Calculations on In substituting for Mg (site 2 of 2) in Mg3ZnO4 (C2/c) (1 in 12) with r2SCAN meta-GGA yield a unit-cell parameter a of 10.48 Å, a lattice parameter b of 6.058 Å, a c of 5.253 Å, a mean distance between the dopant and its 6 nearest neighbours of 2.223 Å and a volume change per atom of 4.483 %.

Calculations on the (11-20) surface of GeSi3C (R-3m) (3.6 Å film) with PET-OMat-S (machine-learned potential) yield a surface energy σ of 0.78 J/m2.

With r2SCAN meta-GGA, we obtain for a neutral vacancy on the Hg sublattice (site 3 of 3) in BeCdHg6Se8 (No. 111) (32-atom supercell, elemental reference states) (remark: doubtful: it includes the strain energy of another functional's geometry) an E_form of 1.80 eV.

Calculations on PaCl4 (No. 141) with DFT (PBEsol) yield a volume per atom of 25.7 Å^3/atom. As measured, it has a volume of 26.25 Å³/atom (diffraction).

Calculations on the Ta2WO6 (001) surface (No. 136) (16.9 Å slab) with v2-sregTM yield an electron work function of 3.80 eV.

With DFT (PBEsol), we obtain for the NbAu2Zn3 (101) surface (No. 123) (11.1 Å slab) an electron work function of 4.77 eV.

Calculations on a Zr-for-Ti substitution (14-fold site) in Ti4GeN2 (No. 63) (substitution level 1/24) with BEEF-vdW yield a mean density of states in a window of roughly ±0.4 eV centred on E_F of 0.512 states/eV per atom.

Calculations on Bi substituting for Pt in L12 Fe3Pt (Pm-3m) (1 in 8) with DFT (PBEsol) yield a mean density of states in a window of roughly ±0.4 eV centred on E_F of 1.203 states/eV per atom, a spin polarization near E_F of -26.33 % and a highest spin magnetic moment among all atomic sites of 2.553 μB.

Calculations on a Rh-for-Zn substitution in chalcopyrite ZnGeAs2 (substitution level 1/8) with HSE06 hybrid DFT (remark: doubtful: it includes the strain energy of another functional's geometry) yield an energy of substitution of 1.12 eV.

Calculations on a F-for-N substitution (next to 3 Mo and 3 Ru) in TiMo2RuN4 (No. 164) (substitution level 1/16) with optB86b-vdW yield a mean density of states in a window of roughly ±0.4 eV centred on E_F of 0.549 states/eV per atom.

Calculations on a S-for-O substitution (2-fold site) in NaInGe2O6 (No. 15) (substitution level 1/24) with DFT (PBEsol) yield an energy of substitution of 2.80 eV.

Calculations on the IrAl6Si2 (10-10) surface (No. 189) (17.3 Å slab) with PET-OMat-S (machine-learned potential) yield a surface energy σ of 0.77 J/m2.